{"formula": "RuPdSi2", "sg": "P21", "case": "(001) surface, 4.7 Å film", "xc": "DFT (PBEsol)", "remark": "doubtful: the gap is so narrow that the bands may be crossed or inverted", "theoretical VBM–CBM gap [eV]": 0.09}
{"formula": "Si3CSn2", "sg": "Imm2", "xc": "rSCAN", "theoretical VBM–CBM gap [eV]": 0.00}
{"formula": "CuGaI3Br", "sg": "Cm", "xc": "PBE+D3(BJ)", "theoretical VBM–CBM gap [eV]": 0.00}
{"formula": "ordered Sn0.8Ge0.2Se0.2Te0.8", "sg": "R3m", "xc": "hybrid DFT (HSE06)", "theoretical VBM–CBM gap [eV]": 0.51}
{"formula": "C", "sg": "Fd-3m", "case": "(110) surface, 3.8 Å film, hydrogen-capped", "xc": "BLYP", "remark": "doubtful", "theoretical VBM–CBM gap [eV]": 3.96, "measured": "bulk C (diamond, Fd-3m): band gap 5.5 eV (bulk)"}
{"formula": "NaCl-type LaTe (110)", "case": "t_film = 6.8 Å", "xc": "DFT (r2SCAN)", "theoretical VBM–CBM gap [eV]": 0.00, "measured": "bulk LaTe (NaCl type, Fm-3m): band gap 0 eV (a metal, no gap)"}
{"formula": "half-Heusler LuPtBi (110)", "case": "t_film = 9.2 Å", "xc": "DFT (LDA)", "remark": "doubtful: the gap is so narrow that the bands may be crossed or inverted", "theoretical VBM–CBM gap [eV]": 0.06}
{"formula": "ordered RuGe0.5Si0.5", "sg": "P21", "xc": "hybrid DFT (HSE06)", "remark": "doubtful: the step to a band edge, which was taken from another method's bands, may not hold here", "theoretical VBM–CBM gap [eV]": 0.65, "measured": "RuGe0.5Si0.5 (alloy, P213): band gap 0.2 eV (electrical transport)"}
{"formula": "Pd2CoCuIn8", "sg": "P422", "xc": "DFT (r2SCAN)", "theoretical VBM–CBM gap [eV]": 0.00}
{"formula": "Li2AgSb (100)", "sg": "Cmcm", "case": "t_film = 4.0 Å", "xc": "DFT (PBE)", "theoretical VBM–CBM gap [eV]": 0.20}
{"formula": "α-GeSe", "case": "two-dimensional crystal, thickness of 3 layers", "xc": "HSE06@PBE", "theoretical VBM–CBM gap [eV]": 1.35, "measured": "GeSe (Pnma): band gap 1.26 eV (nanostructure, 4 layers, diffuse reflectance)"}
{"formula": "AuCuSb2 (10-10)", "sg": "P-3m1", "case": "t_film = 11.1 Å", "xc": "DFT (r2SCAN)", "theoretical VBM–CBM gap [eV]": 0.00}
{"formula": "ScAlN2", "sg": "R-3m", "case": "(11-20) surface, 4.5 Å film", "xc": "DFT (PBEsol)", "theoretical VBM–CBM gap [eV]": 0.00}
{"formula": "WC-type NbN", "sg": "P-6m2", "case": "(11-20) surface, 5.9 Å film", "xc": "DFT (PBE)", "theoretical VBM–CBM gap [eV]": 0.00, "measured": "bulk NbN (δ, cubic, Fm-3m): band gap 0 eV (a metal, no gap)"}
{"formula": "NaBiSSe (11-20)", "sg": "R3m", "case": "t_film = 6.1 Å", "xc": "DFT (PBEsol)", "theoretical VBM–CBM gap [eV]": 0.71}
{"formula": "L12 AuCu3 (111)", "case": "t_film = 8.6 Å", "xc": "revPBE", "theoretical VBM–CBM gap [eV]": 0.00, "measured": "bulk AuCu3 (Pm-3m): band gap 0 eV (a metal, no gap)"}
{"formula": "hexagonal ZnS (11-20)", "case": "t_film = 3.8 Å", "xc": "hybrid DFT (HSE06)", "theoretical VBM–CBM gap [eV]": 4.32, "measured": "bulk ZnS (2H, P63mc): band gap 3.91 eV (2 K, gap at Gamma)"}
{"formula": "InBr3", "sg": "C2/m", "case": "two-dimensional crystal, 1-layer-thick film", "xc": "DFT (LDA)", "theoretical VBM–CBM gap [eV]": 2.78}
{"formula": "RbCl (110)", "sg": "Pm-3m", "case": "t_film = 11.0 Å", "xc": "PBEsol+D3", "theoretical VBM–CBM gap [eV]": 4.70, "measured": "bulk RbCl (NaCl structure, Fm-3m): band gap 8.35 eV"}
{"formula": "MgLiBi (110)", "sg": "F-43m", "case": "t_film = 11.4 Å", "xc": "DFT (r2SCAN)", "theoretical VBM–CBM gap [eV]": 0.00, "measured": "bulk MgLiBi (antifluorite type, F-43m): band gap 0.4 eV"}
{"formula": "ordered Ba0.5Sr0.5HfO3", "sg": "Fm-3m", "xc": "revPBE", "theoretical VBM–CBM gap [eV]": 3.69}
{"formula": "BaScO2I (100)", "sg": "Cmcm", "case": "t_film = 12.1 Å", "xc": "DFT (PBEsol)", "theoretical VBM–CBM gap [eV]": 1.69}
{"formula": "CsRbAu2Se2", "sg": "Amm2", "xc": "HSE06@PBE", "theoretical VBM–CBM gap [eV]": 2.53}
{"formula": "W2MoReSeS7", "case": "two-dimensional crystal", "xc": "DFT (PBEsol)", "theoretical VBM–CBM gap [eV]": 0.00}